TPSS run on RbNa5 (P-3m1) finished: calculated bandgap = 0.00 eV
GW (G0W0@PBEsol) run on Nowotny–Juza LiZnN finished: calculated bandgap = 1.48 eV; vs experiment: band gap = 1.98 eV (photoacoustic spectroscopy)
HSE06@PBE run on 2H-GaP finished: calculated bandgap = 2.16 eV; vs experiment: GaP (P63mc): band gap = 2.19 eV (nanostructure, film, 10 K, photoluminescence excitation)
HSE06 run on zinc-blende BP (F-43m), -1.5% uniaxial strain along [110], other dimensions held finished: calculated bandgap = 1.99 eV; vs experiment: unstrained BP (F-43m): band gap = 2.0 eV (298 K)
HSE06 run on MgZnTe2 (P-4m2) finished: calculated bandgap = 2.50 eV
PBE run on Hf2CN (P-6m2, #187) finished: calculated bandgap = 0.00 eV
PBE0@PBE run on TlYTe2 (R-3m, #166), lattice fixed to that of KYTe2 finished: calculated bandgap = 1.74 eV
PBE run on AgIn3 (P-6m2, #187) finished: calculated bandgap = 0.00 eV